DFT results

[GGA-PBEsol] WCrO4 (space group P-421m), -1.5% biaxial strain in the (110) plane: magnetization M = 0.00 Bohr magnetons per atom
[spline MEAM (force field)] Ti (space group P6/mmm), -0.5% uniaxial strain along [11-20]: mean atomic volume = 17.2 A^3/atom [observed: unstrained Ti (P63/mmc): volume 17.66 Å³/atom (diffraction)]